Computed values

Q: What does r²SCAN+rVV10 give for RbTl2HgBr5 (I4/mcm)?
A: The volume per atom is 32 Å³/atom.

Q: What does r²SCAN give for Mg2ZnNpO6 (R3)?
A: The volume per atom is 11 Å³/atom.

Task: estimate the r²SCAN result for La4Zn3O9 (Pnma).
Answer: volume per atom 14 Å³/atom

Q: What does r²SCAN+U+rVV10 give for RbCaMnCl6 (C2)?
A: The volume per atom is 30 Å³/atom.

Task: estimate the r²SCAN result for Mn3FeB4 (Pm).
Answer: volume per atom 8 Å³/atom

Q: What does r²SCAN+rVV10 give for CsTl2Br2Cl (I4/mmm)?
A: The volume per atom is 38 Å³/atom.

Q: What does r²SCAN give for Na4MoO2N2 (P-1)?
A: The volume per atom is 15 Å³/atom.

Q: What does r²SCAN give for ordered Ba0.8Ca0.2Mg (P4/mmm)?
A: The volume per atom is 40 Å³/atom.

Task: estimate the r²SCAN+U result for Ba3LaPu2O9 (P3m1).
Answer: volume per atom 18 Å³/atom

In experiments on Nd2Zn6Ge3 (P-62m), the volume is 18.75 Å³/atom (diffraction).
Q: What does r²SCAN give for Nd2Zn6Ge3 (P-62m)?
A: The volume per atom is 19 Å³/atom.

Q: What does r²SCAN+rVV10 give for Cs2Pd3Te4 (Fmmm)?
A: The volume per atom is 33 Å³/atom.

Task: estimate the r²SCAN result for Pt2ZrIn (P63/mmc).
Answer: volume per atom 19 Å³/atom

Task: estimate the r²SCAN result for Bi6Ti3RuO18 (P1).
Answer: volume per atom 13 Å³/atom

Q: What does r²SCAN give for Y3Ni7Ge4 (C2/m)?
A: The volume per atom is 15 Å³/atom.

Q: What does r²SCAN give for Pd4Ag3Bi (I4/mmm)?
A: The volume per atom is 17 Å³/atom.

Q: What does r²SCAN give for Ti3PtAl2C (Fd-3m)?
A: The volume per atom is 14 Å³/atom.